Computed values

[r²SCAN+rVV10] Ti2AuAg3 (space group #99): calculated VBM–CBM gap = 0.00 eV
[M06-2X] BaS3 (space group Cmcm), on the lattice of BaSe3: calculated VBM–CBM gap = 4.22 eV; vs experiment: BaS3 (P-421m): band gap 2.51 eV (nanostructure, diffuse reflectance)
[LDA] Li2NbPO6 (space group R-3): calculated VBM–CBM gap = 3.30 eV
[M06-SX] FePtNi2N (space group #123) (remark: not the ground state): calculated VBM–CBM gap = 0.00 eV